Experiment gives C6H10O3 (P32) at ambient pressure a volume of 8.81 Å³/atom (180 K, diffraction). Within PET-OMat-S+D3(BJ) (machine-learned potential), C6H10O3 (P32) (at 8 GPa) is found to have a mean atomic volume of 6.4 Å3/atom.
Within DFT-r2SCAN, Ag2HgPbS2Te2 (C2) (+1% uniaxial strain along [010]) is found to have a mean atomic volume of 29.7 Å3/atom.
Within PET-OMat-S (machine-learned potential), monoclinic Hf2PtGe (P21/m, No. 11) is found to have a mean atomic volume of 19.1 Å3/atom.
tetragonal Zn5SeTe4 (I-4, No. 82) was studied in DFT-HSE06, where its mean atomic volume equals 27.8 Å3/atom.
hexagonal GdCuSi (P63/mmc, No. 194) (-1.5% biaxial strain in the (10-10) plane) was studied in DFT-PBEsol, where its mean atomic volume equals 18.0 Å3/atom.
In experiments on unstrained MoAs2 (C2), the volume is 16.77 Å³/atom (diffraction). Within DFT-PBEsol, monoclinic MoAs2 (C2/m, No. 12) (-2% biaxial strain in the (010) plane) is found to have a mean atomic volume of 16.2 Å3/atom.
tetragonal ErMoO4 (I41/amd, No. 141) was studied in MACE-MPA-0 (machine-learned potential), where its mean atomic volume equals 14.6 Å3/atom.
As measured, C28H16N2 (C2/c) at ambient pressure has a volume of 10.38 Å³/atom (190 K, diffraction). Within r2SCAN+D3(BJ), monoclinic C28H16N2 (C2/c, No. 15) (at 3 GPa) is found to have a mean atomic volume of 8.6 Å3/atom.
tetragonal Be12Ta (I4/mmm, No. 139) was studied in DFT-r2SCAN, where its mean atomic volume equals 8.6 Å3/atom.
Within DFT-r2SCAN, orthorhombic TiMoAs2 (Pmc21, No. 26) is found to have a mean atomic volume of 16.7 Å3/atom.
Ag2CuAl2 (I4mm) was studied in vdW-DF3-opt1, where its mean atomic volume equals 15.3 Å3/atom.
Within DFT-r2SCAN, ScAgHfS4 (Imma) (-3% uniaxial strain along [010]) is found to have a mean atomic volume of 21.6 Å3/atom.
Within GAM, PbFCl-type GdOCl (+3% uniaxial strain along [001]) is found to have a mean atomic volume of 18.7 Å3/atom.
hexagonal TaCu3 (P-6m2, No. 187) was studied in DFT-HSE06, where its mean atomic volume equals 14.0 Å3/atom.
Within MACE-MPA-0 (machine-learned potential), trigonal Au3Cu2 (P-3m1, No. 164) (+2.4% uniaxial strain along [11-20]) is found to have a mean atomic volume of 17.1 Å3/atom.
Within PET-MAD-S 1.6+D3(BJ) (machine-learned potential), Al5PSb4 (R3m) is found to have a mean atomic volume of 27.2 Å3/atom.
Within DFT-PBEsol, orthorhombic CoNiZnO4 (Imma, No. 74) (at 2.5 GPa) is found to have a mean atomic volume of 9.4 Å3/atom.
Within DFT-r2SCAN, Y3SiN (Pm-3m) (remark: doubtful: two programs disagree under PBEsol) is found to have a mean atomic volume of 20.7 Å3/atom.
cubic Cr4AgZnTe8 (F-43m, No. 216) was studied in DFT-PBEsol, where its mean atomic volume equals 25.5 Å3/atom.
tetragonal La3YIn4 (P4/mmm, No. 123) (+1.5% uniaxial strain along [100]) was studied in DFT-PBEsol, where its mean atomic volume equals 28.5 Å3/atom.
Within DFT-r2SCAN, rhombohedral CdGd3O (R-3m, No. 166) (-2% uniaxial strain along [0001]) is found to have a mean atomic volume of 22.4 Å3/atom.
HfMn2AsP (P4/mmm) was studied in DFT-r2SCAN, where its mean atomic volume equals 13.8 Å3/atom.
monoclinic Ti3Se5 (C2/c, No. 15) was studied in WC, where its mean atomic volume equals 20.3 Å3/atom.
Within DFT-PBEsol, monoclinic Ca2Ag2AlSn3 (Cm, No. 8) (at 0.5 GPa) is found to have a mean atomic volume of 22.9 Å3/atom.
La6Cu2ZnAg3 (I4mm) was studied in DFT-r2SCAN, where its mean atomic volume equals 26.4 Å3/atom.
tetragonal Pb2SnZnTe4 (P4/mmm, No. 123) was studied in DFT-PBEsol, where its mean atomic volume equals 30.3 Å3/atom.
In experiments on C6H10Br2HgN2S4 (P-1) at ambient pressure, the volume is 14.02 Å³/atom (293 K, diffraction). C6H10Br2HgN2S4 (P-1) (at 1.5 GPa) was studied in PET-MAD-S 1.6+D3(BJ) (machine-learned potential), where its mean atomic volume equals 12.7 Å3/atom.
Within PET-OMat-S (machine-learned potential), Ni6Cu5Al (Immm) (-2% uniaxial strain along [010]) is found to have a mean atomic volume of 11.3 Å3/atom.
Within DFT-r2SCAN, monoclinic In3GaAl2N6 (Pm, No. 6) (Pm order with 50% unlike pairs) is found to have a mean atomic volume of 13.0 Å3/atom.
triclinic C6H2B2Cl2Se4 (P-1, No. 2) was studied in r2SCAN+D3(BJ), where its mean atomic volume equals 19.1 Å3/atom.
tetragonal K5PdAgO2 (P4/mmm, No. 123) (+2% uniaxial strain along [001]) was studied in MACE-MPA-0 (machine-learned potential), where its mean atomic volume equals 30.8 Å3/atom.
Within DFT-r2SCAN, triclinic AgBiS (P1, No. 1) (at 2 GPa) is found to have a mean atomic volume of 25.1 Å3/atom.